Task: estimate the r2SCAN result for B19 WIr.
Answer: theoretical density 20.88 g/cm3, ⟨dNN⟩ 2.726 angstrom, unit-cell parameter a 4.462 angstrom, b lattice parameter 2.772 angstrom, length of lattice vector c 4.835 angstrom and mean nearest-neighbour (NN) distance of iridium for a coordination number of 12 2.768 angstrom
In the lab, it shows a = 4.452, b = 2.76, c = 4.811 Å (on the paper's own axes).

Task: estimate the r2SCAN result for NiPtGe4 [P21212] (2 + 2 superlattice).
Answer: theoretical density 9.075 g/cm3, ⟨dNN⟩ 2.423 angstrom, unit-cell parameter a 5.710 angstrom, b lattice parameter 6.015 angstrom, length of lattice vector c 5.800 angstrom and mean nearest-neighbour (NN) distance of platinum for a coordination number of 6 2.520 angstrom

Task: estimate the r2SCAN result for MgTaPtAu [P4mm, #99] (superlattice with 3/3 periodicity).
Answer: theoretical density 14.95 g/cm3, ⟨dNN⟩ 2.828 angstrom, unit-cell parameter a 2.905 angstrom, length of lattice vector c 23.57 angstrom, mean nearest-neighbour (NN) distance of platinum for a coordination number of 12 2.834 angstrom and mean nearest-neighbour (NN) distance of gold for a coordination number of 12 2.894 angstrom

Q: What does r2SCAN give for ZrNi2Si2 [I4/mmm, #139]?
A: The theoretical density is 6.486 g/cm3, the ⟨dNN⟩ is 2.381 angstrom, the unit-cell parameter a is 3.752 angstrom, the length of lattice vector c is 9.629 angstrom and the mean nearest-neighbour (NN) distance of zirconium for a coordination number of 16 is 2.974 angstrom.
In the lab, it shows a = 3.75, c = 9.68 Å (diffraction).